N4 Sn3 (P31c, #159); DFT-PBEsol; cell volume per atom: 16.9 A^3/atom
Ga2 Hg1 S4 (Aem2, #39); PET-MAD-S 1.6+D3(BJ) (machine-learned potential); cell volume per atom: 22.3 A^3/atom [observed: Ga2 Hg1 S4 (I-4): volume 22.21 Å³/atom (diffraction)]
AuBiO2 (P4mm); LDA (VWN); Fermi velocity averaged over the Fermi surface: 2.298 10⁵ m/s
Ba2 Pd5 Pt5 (Cmmm, #65), -0.75% (001) biaxial strain; DFT (LDA); density of states within about 0.4 eV of the Fermi energy: 0.732 states/eV per atom
alpha-BeCl$_{2}$, +3% uniaxial deformation along [001]; r2SCAN+D3(BJ); distance from beryllium to the furthest atom in its first coordination sphere: 2.037 Å; average lateral strain: -0.464 %
O2 Sn1 (P3$_{2}$21, #154); DFT-PBEsol; cell volume per atom: 16.5 A^3/atom [observed: O2 Sn1 (P42/mnm): volume 11.91 Å³/atom (diffraction)]
Cd1 Cu2 O4 (I4$_{1}$/amd, #141); DFT (LDA); reciprocal of the direction-averaged inverse hole effective mass: 1.611 m0
C1 Hf1 Mo1 N1 (P3m1, #156); PET-OMat-S (machine-learned potential); E$_{form}$: -0.69 eV atom⁻¹